Computed values

orthorhombic AuSb$_{2}$Sn$_{2}$ (C222), uniaxial [100] strain of -2.25%; PET-OMat-S (machine-learned potential); volume: 27 Å³ per atom
orthorhombic NbSi (Cmmm); DFT-PBE; volume: 16 Å³ per atom
trigonal ordered Ga$_{0.5}$Al$_{0.5}$As (P3m1); PET-OMat-S (machine-learned potential); volume: 24 Å³ per atom
tetragonal BiMg$_{2}$Rb$_{2}$Sb (P4mm); DFT-PBE (remark: without LO-TO splitting); highest optical phonon frequency at Γ: 243 cm-1
trigonal HfSSe (P3m1), uniaxial [0001] strain of -4.5%; rev-vdW-DF2; calculated smallest direct gap: 1.363 eV
tetragonal Al$_{2}$CoCu (P4/mmm); DFT-PBE; lowest optical-branch frequency at the BZ center (negative for an imaginary mode): 148.5 cm-1
YInN2 (P4/mmm); LAK (remark: doubtful: so small a gap may close between the k-points); calculated band gap: 0.1 eV
Nb3Sn (Pm-3m); PET-MAD-S 1.6 (machine-learned potential); volume: 19 Å³ per atom; vs experiment: Nb3Sn (Pm-3n): volume 18.42 Å³/atom (diffraction)
tetragonal ordered Ba$_{0.5}$Sr$_{0.5}$TiO$_{3}$ (I4mm), under +5.4% shear between [100] and [001]; DFT-PBEsol (remark: doubtful: the cells may differ in a second way, such as a distortion that only some of them made, so their differences needn't come from the stated change); average electron effective mass: 0.68 m0
monoclinic ordered Mg$_{0.5}$Cd$_{0.25}$Zn$_{0.25}$Se (Pm), uniaxial [100] strain of +1%; PBE0@PBE; calculated smallest direct gap: 3.073 eV
WMoAl10 (P312); DFT-PBE; volume: 15 Å³ per atom
orthorhombic In$_{2}$O$_{3}$ (indium oxide) (Pbcn); optB88-vdW; calculated smallest direct gap: 0.785 eV; vs experiment: In2O3 (Ia-3): band gap 2.7 eV
CdMgSTe (R3m), +2% biaxial strain in the (10-10) plane; DFT-PBE; calculated band gap: 0.6 eV
zinc-blende Si$_{0.5}$Ge$_{0.5}$; SevenNet-l3i5 (machine-learned potential); volume: 22 Å³ per atom
trigonal MgO$_{6}$Zn$_{5}$ (P3m1), (0001) plane strained biaxially by -1%; DFT-PBE; lattice parameter along the a axis: 3.258 angstrom; lattice constant c: 15.97 angstrom; crystal density: 5.058 g/cc; mean distance to the closest neighbouring atom: 1.992 angstrom; shortest bond length from Mg to its first coordination sphere: 1.975 angstrom; longest Mg bond length in the first coordination shell: 1.993 angstrom
rhombohedral SSb$_{2}$SeTe (R3m), +1.5% biaxial strain parallel to (0001), zero out-of-plane strain; PBE+D3(BJ) (remark: without LO-TO splitting); highest optical phonon frequency at Γ: 222 cm-1
tetragonal BaHf$_{2}$O$_{6}$Pb (I4mm); MACE-MPA-0 (machine-learned potential); volume: 15 Å³ per atom
hexagonal Co$_{9}$Mg$_{5}$P$_{7}$ (P-6); DFT (LDA) (remark: doubtful: it includes the strain energy of another functional's geometry); heat of formation: -0.7 eV per atom
orthorhombic GaIn$_{3}$NSb$_{3}$ (Pmm2); r²SCAN+rVV10; calculated band gap: 0.0 eV
trigonal ordered In$_{0.5}$Ga$_{0.25}$Al$_{0.25}$N (P3m1), uniaxially strained by +2.4% along [0001], zero transverse strain; PET-MAD-S 1.6+D3(BJ) (machine-learned potential); elastic strain energy: 7.798 meV per atom; longitudinal stress in uniaxial tension (+) or compression (−): 7.824 GPa
Cu2GaAlO4 (P2/m); DFT (LDA); average electron effective mass: 0.57 m0
tetragonal O$_{6}$SnSr$_{2}$Ta (P4/mmm); DFT-PBEsol; heat of formation: -2.6 eV per atom
trigonal Al$_{3}$NP$_{2}$ (P3m1), in the Ga$_{3}$NP$_{2}$ lattice; DFT-PBEsol; Voigt–Reuss–Hill shear modulus: 45.50 GPa; E$_{Hill}$: 118.0 GPa; elastic modulus C$_{11}$: 150.9 GPa; elastic modulus C$_{12}$: 66.21 GPa; elastic modulus C$_{13}$: 55.86 GPa; elastic modulus C$_{33}$: 221.2 GPa
monoclinic GeIn$_{2}$O$_{7}$Si (Cm); DFT (LDA); average electron effective mass: 0.29 m0
MoTe$_{2}$ (molybdenum ditelluride), sheet, -3% equibiaxial in-plane strain; MACE-MPA-0 (machine-learned potential); elastic strain energy: 20.45 meV per atom; average in-plane stress σ$_{2D}$ (+ tensile, − compressive): -3.169 N/m
rhombohedral FeMgO$_{2}$ (R-3m), (0001) plane strained biaxially by +1.6%; DFT-r2SCAN; electronic DOS in a window of about ±0.2 eV centered on the Fermi energy: 0.441 states/eV per atom; mean carrier speed at the Fermi energy: 2.025 10⁵ m/s; spin polarization around the Fermi energy: -100 %; maximum local spin moment: 3.636 Bohr magnetons
trigonal CdGe$_{2}$SiTe$_{5}$ (P3m1); DFT (LDA); volume: 26 Å³ per atom
VAu4 (I4/m), +2.4% biaxial strain in the (110) plane; DFT (LDA); net magnetization: 0.4 Bohr magnetons per atom; vs experiment: unstrained VAu4 (I4/m): saturation moment per atom 0.2 μB (0 K, approximate value, ordered alloy)
orthorhombic Ba$_{2}$O$_{6}$PbTi (Pmm2); PET-OMAD-S (machine-learned potential); volume: 14 Å³ per atom
AlN (Fm-3m), -1.5% biaxial strain in the (110) plane; CHGNet 0.3.0 (machine-learned potential); elastic strain energy: 5.834 meV per atom; average in-plane stress (tensile positive): -7.792 GPa
cubic Laves phase Au$_{2}$Na, (001) plane strained biaxially by -0.5%; DFT-PBE; volume: 21 Å³ per atom; vs experiment: unstrained Au2Na (Fd-3m): volume 20.16 Å³/atom (diffraction)
SrCaTi2O6 (Fm-3m); DFT-PBEsol; volume: 12 Å³ per atom